Calculated properties

[r²SCAN] strontium zirconate (Pm-3m, cubic), at the lattice parameters of SrTiO₃: calculated smallest direct gap = 4.205 eV
[PBE] NaP₂BiSe₆ (P2₁, monoclinic) (remark: doubtful: the k-points may have missed a band edge, or a crossing of bands): mean electron mass = 1.33 electron masses
[rev-vdW-DF2] ordered SnS₀.₅Se₀.₅Te (P3m1, trigonal): density of states within about 0.2 eV of the Fermi level = 0.419 states/eV per atom
[MACE-MPA-0 (machine-learned potential)] Ta₈C₅ (R-3m, rhombohedral): shear modulus (Hill average) = 105.0 GPa, Young's modulus (Hill average) = 279.4 GPa, elastic constant C11 = 472.0 GPa, elastic constant C12 = 188.5 GPa, elastic constant C13 = 185.0 GPa, elastic constant C33 = 417.5 GPa
[r²SCAN+D3(BJ)] cubic arsenic trioxide: calculated smallest direct gap = 4.599 eV [lab value: band gap 4.0 eV (senarmontite type)]
[PBEsol+D3] LaBiAl₂O₆ (P4/nbm, tetragonal) (remark: doubtful: it includes the strain energy of another functional's geometry): energy of formation = -2.93 eV per atom
[rSCAN] AgCo (P-6m2, hexagonal): density of states within about 0.2 eV of the Fermi level = 0.488 states/eV per atom, mean Fermi velocity = 5.665 10⁵ m/s, spin polarisation near the Fermi level = -47.44 %, largest spin moment on one atom = 1.962 μB
[PBE] BaNiS2 (P4/nmm), -1% uniaxial strain along [001]: volume = 21.8 Å³ per atom [lab value: unstrained BaNiS2 (P4/nmm): volume 21.82 Å³/atom (diffraction)]
[PET-OMAD-S (machine-learned potential)] wurtzite Si₀.₅Ge₀.₅, +2.4% (11-20) biaxial strain, out-of-plane dimension fixed: lowest optical phonon at the zone centre (negative if imaginary) = 75.76 cm⁻¹
[PBE] Mn₃Fe₉Co₄ (Pmmm, orthorhombic): density of states within about 0.4 eV of the Fermi level = 0.979 states/eV per atom, spin polarisation near the Fermi level = 15.11 %, largest spin moment on one atom = 2.444 μB
[PBEsol] ordered ZnSe₀.₅Te₀.₅ (R3m, rhombohedral): hole mass (harmonic mean over directions) = 0.180 m_e, shear modulus (Hill average) = 25.73 GPa, Young's modulus (Hill average) = 67.00 GPa, elastic constant C11 = 96.21 GPa, elastic constant C12 = 38.46 GPa
[rev-vdW-DF2] Ge₂Ga₂O₅ (P-3m1, trigonal), under 1 GPa: mean electron mass = 0.96 electron masses